Calculated properties

layered hexagonal MgMoN$_2$
functional: PET-OMAD-S (machine-learned potential)
bulk modulus: 251 GPa

monoclinic Ba$_2$N$_2$Te (space group C2/m)
functional: DFT (PBEsol)
volume: 26.7 Å³ per atom

Ca2PdAu (space group Fm-3m)
functional: r2SCAN meta-GGA
lowest optical phonon at the zone centre (negative if imaginary): 54.66 cm⁻¹

tetragonal AuBiF$_4$ (space group I4$_1$/amd)
functional: HSE06 hybrid DFT
computed band gap: 3.53 eV

tetragonal AuIn$_2$Sn (space group I$\bar{4}$m2)
functional: DFT-LDA
density of states within about 0.2 eV of the Fermi level: 0.409 states/eV per atom
mean Fermi velocity: 12.14 10⁵ m/s

cubic AuCl$_3$CsK$_3$ (space group Pm$\bar{3}$m)
functional: DFT (PBEsol)
remark: doubtful
hole mass (harmonic mean over directions): 6.299 m_e

cubic Al$_3$Co$_5$ (space group Im$\bar{3}$m)
functional: r2SCAN+SOC
computed band gap: 0.00 eV

hexagonal LuNaO$_2$ (space group P6$_3$/mmc)
functional: MACE-MPA-0 (machine-learned potential)
volume: 13.6 Å³ per atom

tetragonal GeS$_2$ (space group P4$_2$/nmc), [100]–[001] shear strain: +3.6%
functional: r2SCAN+D3(BJ)
energy relative to the unstrained cell: 1.074 meV/atom
shear stress: 0.458 GPa

orthorhombic CrCuNiS$_4$ (space group I222)
functional: r2SCAN+rVV10
mean distance from Ni to its 4 nearest neighbours: 2.173 Å

monoclinic AsCa$_2$Ge$_4$P$_3$ (space group Pm)
functional: SCAN+rVV10
computed band gap: 0.00 eV

Ta5Rh (space group P4/mmm), -1% biaxial strain in the (001) plane
functional: r2SCAN meta-GGA
density of states within about 0.2 eV of the Fermi level: 0.755 states/eV per atom
energy relative to the unstrained cell: 3.514 meV/atom
mean in-plane stress, positive in tension: -3.022 GPa

monoclinic ordered Si$_{0.5}$Ge$_{0.125}$Sn$_{0.375}$ (space group P2)
functional: HSE06 hybrid DFT
volume: 25.4 Å³ per atom

MgZnO2 (space group P-4m2), at 10 GPa
functional: r2SCAN meta-GGA
lattice constant a: 3.183 Å
lattice constant c: 4.381 Å
density: 4.553 g/cm³
mean distance to the nearest neighbour: 1.926 Å
shortest distance from O to its first shell of neighbours: 1.920 Å
longest distance from O to its first shell of neighbours: 1.944 Å

tetragonal AlAs$_4$NSb$_4$ (space group I$\bar{4}$)
functional: r2SCAN+rVV10
density of states within about 0.2 eV of the Fermi level: 0.074 states/eV per atom

monoclinic S$_5$SeZn$_6$ (space group C2/m)
functional: r2SCAN meta-GGA
density: 5.249 g/cm³
mean distance to the nearest neighbour: 2.500 Å
lattice constant a: 6.255 Å
lattice constant b: 10.84 Å
lattice constant c: 6.250 Å
β of the conventional cell: 109.5 °

monoclinic AgCdPt$_3$ (space group P2/m)
functional: DFT-LDA
volume: 15.5 Å³ per atom

tetragonal SiTiZn$_2$ (space group P4/mmm)
functional: PET-OMat-S (machine-learned potential)
lowest optical phonon at the zone centre (negative if imaginary): 146.1 cm⁻¹

cubic GaH$_4$K (space group F$\bar{4}$3m)
functional: vdW-DF-cx
volume: 16.2 Å³ per atom
observed: GaH4K (Pnma): volume 15.26 Å³/atom (diffraction)

tetragonal BaCuSr$_2$ (space group P4mm)
functional: DFT (PBEsol)
resistivity times mean free path, ρλ (in the basal plane): 19.74 10⁻¹⁶ Ω m²
resistivity times mean free path, ρλ (along c): 28.05 10⁻¹⁶ Ω m²
Poisson's ratio (Hill average): 0.247
longitudinal speed of sound in a polycrystal: 2.773 km/s
transverse speed of sound in a polycrystal: 1.607 km/s
elastic Debye temperature: 156.7 K

monoclinic Cs$_5$F$_2$H$_3$ (space group C2/m)
functional: rev-vdW-DF2
computed band gap: 2.60 eV

hexagonal ordered Ga$_{0.5}$Al$_{0.5}$S (space group P$\bar{6}$m2)
functional: rVV10
hole mass (harmonic mean over directions): 0.453 m_e
shear modulus (Hill average): 20.77 GPa
Young's modulus (Hill average): 52.33 GPa
elastic constant C11: 108.5 GPa
elastic constant C12: 30.24 GPa

TaRuIrAl (space group Pmmm)
functional: DFT (PBEsol)
bulk modulus: 260 GPa

hexagonal CSi (space group P$\bar{6}$m2), uniaxially strained by -1% along [11$\bar{2}$0]
functional: HSE06 hybrid DFT
computed smallest direct gap: 2.838 eV
observed: unstrained CSi (3C, F-43m): smallest direct gap 6.0 eV (298 K)

rhombohedral CdMg$_2$O$_4$Zn (space group R$\bar{3}$m)
functional: r2SCAN meta-GGA
energy of formation: -2.18 eV per atom

CoHgC4N4Se3S (space group P1), on the lattice of CdHgC4N4Se3S
functional: DFT (PBEsol)
largest spin moment on one atom: 2.267 μB

orthorhombic GaMg$_2$N$_4$P (space group Pmn2$_1$), under biaxial strain of +0.8% in the (001) plane
functional: DFT (PBEsol)
static permittivity: 9.4

tetragonal As$_2$ILaO$_4$ (space group P4/mmm)
functional: r2SCAN meta-GGA
density of states within about 0.2 eV of the Fermi level: 0.061 states/eV per atom

trigonal BiO$_6$SbSr (space group P312)
functional: DFT (PBEsol)
static permittivity: 10.4

orthorhombic Al$_3$As$_2$N (space group Cmc2$_1$)
functional: PET-OMAD-S (machine-learned potential)
shear modulus (Hill average): 47.94 GPa
Young's modulus (Hill average): 123.7 GPa
highest zone-centre vibration of the computed cell: 608.0 cm⁻¹
energy of mixing from AlN and AlAs in the P63mc structure: 119.3 meV/atom
Poisson's ratio (Hill average): 0.290
longitudinal speed of sound in a polycrystal: 6.482 km/s

cubic CLiSc (space group F$\bar{4}$3m)
functional: QSGW
computed smallest direct gap: 2.051 eV

hexagonal BiCo (space group P6$_3$/mmc)
functional: DFT-LDA
lowest optical phonon at the zone centre (negative if imaginary): 112.2 cm⁻¹